DFT results

ZnGeAs2 (Pna21, orthorhombic) by HSE06 -> calculated band-gap energy 1.12 eV; vs measured: ZnGeAs2 (chalcopyrite, I-42d): band gap 1.15 eV (at Γ)
Sn4HfSe10 (P-3m1, trigonal) by rVV10 -> E_form -0.49 eV atom⁻¹
Sn3AlTa2 (Fmm2, orthorhombic) by r²SCAN -> volume per atom 22.1 Å³ per atom
AuCOBr (Pmmn, orthorhombic) by LDA (remark: doubtful: it relaxed to a cell whose proportions differ from the given one's by over 8%) -> volume per atom 21.5 Å³ per atom
InScTe3 (P21/m, monoclinic) by r²SCAN -> hole effective mass m_h* harmonically averaged over directions 0.356 m_0
KLu2FeSe6 (R-3) by r2SCAN+rVV10 -> D(E) averaged from about 0.2 eV below to about 0.2 eV above E_F 0.598 states/eV per atom, electron spin polarization in an energy window around E_F 44.17 %, largest on-site spin moment 3.484 Bohr magnetons
NbBiO4 (I41/a, tetragonal) by MACE-MPA-0 (machine-learned potential) -> volume per atom 13.8 Å³ per atom; vs measured: NbBiO4 (P-1): volume 13.55 Å³/atom (diffraction)
Ag3Ni2Rh (P4/mmm, tetragonal) by TM -> E_form 0.31 eV atom⁻¹